Calculated properties

compound & symmetry & case & method & remark & result & expt. \\
\hline
LaAgSi & I41md & +2.4% biaxial strain in the (001) plane & mBEEF & - & calculated band gap 0.00 eV & - \\
CCrHf & P3m1 & - & HSE06 hybrid DFT & without LO-TO splitting & highest zone-center phonon frequency 648 cm-1 & - \\
CaO$_{6}$SrTi$_{2}$ & R3 & - & r2SCAN meta-GGA & - & static dielectric constant 17.3 & Sr0.5Ca0.5TiO3 (alloy): static permittivity 236 (ceramic, at 1.2 GHz) \\
AlB2P2As & I-4m2 & +1.5% biaxial strain in the (100) plane & DFT (PBEsol) & - & volume 15.3 Å³/atom & - \\
Cd$_{3}$HgS$_{3}$Se & Amm2 & - & MS0 & - & formation energy -0.52 eV/atom & - \\
β-cristobalite silica & I-42d & - & DFT (PBEsol) & - & volume 15.2 Å³/atom & SiO2 (P3221): volume 12.55 Å³/atom (diffraction) \\
Al$_{5}$As$_{3}$P$_{2}$ & Imm2 & constrained to the Ga$_{5}$P$_{2}$As$_{3}$ lattice & r²SCAN+D3(BJ) & - & calculated band gap 1.74 eV & - \\
LaLu3O6 & Pmn21 & - & r2SCAN meta-GGA & without LO-TO splitting & highest zone-center phonon frequency 601 cm-1 & - \\